First-principles data

[DFT-r2SCAN] scheelite-type calcium selenate, neutral calcium monovacancy (V_Ca), 24-atom cell, from the pure elements: formation energy = 12.11 eV
[r2SCAN+D3(BJ)] Sb2STe2 (R-3m, no. 166): formation energy = -0.21 eV per atom
[r2SCAN+D3(BJ)] MoReSn2S8 (P-6m2, no. 187), tungsten-on-molybdenum substitution (W_Mo), 1 in 4 (remark: doubtful: the cells may differ in a second way, such as a distortion that only some of them made, so their differences needn't come from the stated change): lattice constant a = 3.389 Å, lattice constant c = 24.29 Å
[DFT-r2SCAN] Pd2AgSb (Fm-3m, no. 225), (110) surface plane, 9.1 Å film: mean distance to the nearest neighbour = 2.736 Å, distance between the film's outermost nuclei = 7.240 Å, shortest distance between two atoms = 2.696 Å
[PET-OMat-S (machine-learned potential)] Nb3B2 (P4/mbm), (101) surface, 4.3 Å film: surface energy = 3.06 J/m²
[r2SCAN+rVV10] PbCl2, (001) film, about 9 Å thick: theoretical smallest direct gap = 4.199 eV
[AM05] Sr4Mg3Ag, (110) surface slab, about 11 Å thick (on the ordered crystal's own axes), with Ba for the outermost Sr: density of states within about 0.2 eV of the Fermi level = 0.897 states/eV per atom
[DFT-r2SCAN] Zr2CoSi (Pmc21, no. 26), (010) surface plane, 10.6 Å film: work function = 3.72 eV
[N12] TaIrRh (P63/mmc, no. 194), neutral iridium antisite on the tantalum site (Ir_Ta), 36-atom cell, from the pure elements (remark: doubtful: it includes the strain energy of another functional's geometry): formation energy = 2.66 eV
[DFT-r2SCAN] Ru (R-3m), (11-20) surface, 5.4 Å film: work function = 4.51 eV [observed: Ru (P63/mmc): work function = 4.52 eV (mean of literature values, surface cleanliness less certain)]
[HSE12s] Cs2PdAuO4 (Amm2, no. 38), neutral palladium self-interstitial (Pd_i), 32-atom cell: density of states within about 0.4 eV of the Fermi level = 0.276 states/eV per atom
[BEEF-vdW] Sc6Al2O (Fm-3m), Se substituting for O, 1 in 4: density of states within about 0.4 eV of the Fermi level = 1.023 states/eV per atom
[HSE12s] RhPt3 (I4/mmm, no. 139), (100) surface plane, 5.8 Å film: theoretical band gap = 0.00 eV
[DFT-r2SCAN] WRh2 (I41/amd, no. 141): formation energy = -0.18 eV per atom
[DFT-r2SCAN] Cs2KVCl6 (Fm-3m, no. 225), manganese-on-vanadium substitution (Mn_V), 1 in 4: spin polarisation near the Fermi level = 100 %, net spin moment of the cell = 9.999 μB, largest spin moment on one atom = 4.226 μB
[DFT-r2SCAN] iron thiochromite (FeCr2S4) (C2/m, no. 12): volume = 13.6 Å³ per atom [observed: FeCr2S4 (Fd-3m): volume = 17.83 Å³/atom (diffraction)]
[MACE-MPA-0 (machine-learned potential)] Zr6Pb2O (P4/mnc, no. 128), neutral zirconium monovacancy (V_Zr) (site 1 of 2), 36-atom cell, from the pure elements (remark: doubtful): formation energy = 0.91 eV
[DFT-HSE06] Pd8ON15 (R-3, no. 148), close pair: theoretical gap between filled and empty levels = 0.000 eV
[DFT-HSE06] Ni3Fe (P63/mmc, no. 194), (0001) surface plane, 4.0 Å film (remark: doubtful: the run may have ended in a false, metastable or unconverged electronic or spin state): density of states within about 0.2 eV of the Fermi level = 0.462 states/eV per atom, spin polarisation near the Fermi level = -54.46 %
[HISS] La3Cu (Imm2, no. 44), (100) surface plane, 5.4 Å film: theoretical band gap = 0.00 eV
[DFT-r2SCAN] ZrFe3B2 (P6/mmm, no. 191), copper-on-iron substitution (Cu_Fe), 1 in 18: substitution energy = 0.89 eV
[r2SCAN+rVV10] Rh3Ni2CuAl6 (C2/m, no. 12): volume = 12.7 Å³ per atom
[PBEsol+SOC] La2PdAgGe2 (P-6m2, no. 187), gold-on-silver substitution (Au_Ag), 25% Au (remark: doubtful): density of states within about 0.4 eV of the Fermi level = 0.669 states/eV per atom
[MS1] Ni6Sb (P4/mmm, no. 123), copper-on-nickel substitution (Cu_Ni) (site 2 of 3), 1 in 24 (remark: doubtful: it includes the strain energy of another functional's geometry): substitution energy = 0.08 eV